Task: estimate the SevenNet-0 (machine-learned potential) result for UFeGa5 (P4/mmm) (+1% uniaxial strain along [110]).
Answer: volume 17.4 Å³ per atom

Task: estimate the PBEsol result for Cs4Au2SbP (Amm2).
Answer: energy of formation -0.49 eV per atom

Q: What does HSE06 give for cubic TiPtPb (F-43m) (at the lattice parameters of HfPtPb)?
A: The shear modulus (Hill average) is 43.71 GPa, the Young's modulus (Hill average) is 114.5 GPa, the elastic constant C11 is 152.2 GPa, the elastic constant C12 is 74.89 GPa, the elastic constant C44 is 47.44 GPa and the Poisson's ratio (Hill average) is 0.310.

Task: estimate the TASK result for tetragonal Pb$_2$TiSiO$_6$ (P4/mmm).
Answer: hole mass (harmonic mean over directions) 0.461 m_e

Task: estimate the HSE12 result for rhombohedral ordered Mg$_{0.2}$Hg$_{0.8}$S$_{0.6}$Se$_{0.4}$ (R3m).
Answer: mean electron mass 0.07 electron masses

Q: What does rVV10 give for monoclinic C$_{20}$H$_{18}$ (C2) ((001) biaxial strain, ε = +2.4%)?
A: The hole mass (harmonic mean over directions) is 3.188 m_e, the energy relative to the unstrained cell is 0.329 meV/atom and the mean in-plane stress, positive in tension is 0.244 GPa.

Task: estimate the r2SCAN result for tetragonal PbHfN$_2$ (P4/nmm) (at the lattice parameters of BaHfN$_2$).
Answer: mean electron mass 0.27 electron masses

Task: estimate the HSE06 result for orthorhombic Sc$_2$Co$_2$Ge$_3$ (Cmcm) (remark: doubtful: it includes the strain energy of another functional's geometry).
Answer: energy of formation -0.47 eV per atom

Q: What does r²SCAN+D4 give for monoclinic dicesium uranyl tetrachloride (C2/m) ((001) biaxial strain, ε = +2.25%)?
A: The static permittivity is 6.1.

Task: estimate the LDA result for monoclinic C$_2$H$_6$Zn (P2$_1$/c) (pressurized to 2 GPa).
Answer: volume 7.6 Å³ per atom

Q: What does r²SCAN-L give for tetragonal Rh$_3$NiCu$_2$ (P4mm) (remark: doubtful: it includes the strain energy of another functional's geometry)?
A: The energy of formation is 0.05 eV per atom.

Task: estimate the r2SCAN result for Lu5Se4P (I4/mmm).
Answer: computed band gap 0.00 eV

Task: estimate the PBEsol+SOC result for hexagonal FeCoPt (P6$_3$/mmc).
Answer: density of states within about 0.2 eV of the Fermi level 0.543 states/eV per atom, largest spin moment on one atom 2.763 μB and largest orbital moment on one atom, in size 0.094 μB

Task: estimate the PBEsol result for Pu2O2Se (P-3m1) (remark: doubtful).
Answer: computed band gap 0.00 eV

Task: estimate the MEAM (force field) result for L12 PtNi3 (Pm-3m) (+1.2% shear strain between [110] and [001]).
Answer: energy relative to the unstrained cell 0.611 meV/atom and shear stress 1.365 GPa

Task: estimate the HSE06 result for LaLuAl2O6 (P-3m1).
Answer: onset of strong absorption (10 per μm) 6.155 eV, reflectance at 589 nm 10.22 %, refractive index at 589 nm 1.940, extinction coefficient at 589 nm 0.000, refractive index at 193 nm 2.401 and extinction coefficient at 193 nm 0.219

Q: What does r2SCAN give for tetragonal strontium lanthanum gallate (I4mm) (at the lattice parameters of SrLaAlO$_4$) (remark: without LO-TO splitting)?
A: The top optical phonon is 733 cm⁻¹.
Experiment gives unstrained SrLaGaO4 (alloy, I4/mmm) a highest zone-centre phonon of 663.2 cm⁻¹ (300 K, infrared reflectance fit).

Q: What does HSE06 give for HfNbCoSi2 (C2/m)?
A: The energy of formation is -0.72 eV per atom.

Q: What does LDA give for orthorhombic Rb$_2$Ag$_2$HfS$_4$ (C222)?
A: The computed band gap is 1.90 eV.

Q: What does HSE06 give for orthorhombic ordered Cd$_{0.75}$Hg$_{0.25}$Te (Pmm2)?
A: The computed band gap is 1.07 eV.
When Cd0.75Hg0.25Te (alloy, F-43m) is measured, the optical gap is 1.03 eV (film, electrodeposited, annealed at 300 C, optical absorption).

Q: What does HSE06 give for GaAl2Sb3 (P3m1)?
A: The computed smallest direct gap is 1.320 eV.

Q: What does r²SCAN+D3(BJ)-ATM give for C16H12N8O2 (P-1) (remark: doubtful)?
A: The mean electron mass is 4.98 electron masses.

Q: What does r²SCAN+rVV10 give for rhombohedral C$_3$I$_3$N$_3$ (R-3c) (pressurized to 4.5 GPa)?
A: The mean electron mass is 0.80 electron masses.

Q: What does rev-vdW-DF2 give for monoclinic titanium tritelluride (P2$_1$/m)?
A: The energy of formation is -0.51 eV per atom.

Task: estimate the r2SCAN result for tetragonal NiCu$_3$Al (I4mm) (pressurized to 2.5 GPa).
Answer: density of states within about 0.2 eV of the Fermi level 0.413 states/eV per atom

Task: estimate the LDA result for tetragonal MnZn (P4/mmm) (remark: doubtful: it includes the strain energy of another functional's geometry).
Answer: energy of formation 0.30 eV per atom

Task: estimate the PBEsol result for trigonal Cu$_2$Al$_3$ (P-3m1).
Answer: volume 14.5 Å³ per atom

Q: What does r2SCAN give for zircon-type gadolinium vanadate (uniaxial strain ∥ [110]: +0.5%)?
A: The computed band gap is 3.29 eV.

Task: estimate the GW (G0W0@HSE06) result for AgCdAlTe3 (Cm) (+1.6% biaxial strain in the (001) plane).
Answer: computed band gap 1.58 eV

Q: What does PBEsol give for cubic TaCo$_4$Cu (F-43m) (ε$_{biax}$ = +4.5% in the (001) plane, all other strains zero)?
A: The mean distance to the nearest neighbour is 2.471 Å, the shortest distance from Ta to its first shell of neighbours is 2.727 Å and the longest distance from Ta to its first shell of neighbours is 2.904 Å.

Task: estimate the MEAM (force field) result for MnFeCoNi (R3m).
Answer: bulk modulus 180 GPa

Q: What does r2SCAN give for orthorhombic Zn$_7$Cu (Fmmm) ((010) biaxial strain, ε = -4.5%) (remark: doubtful: the k-mesh, or the interpolation on it, may be too coarse)?
A: The density of states within about 0.2 eV of the Fermi level is 0.253 states/eV per atom.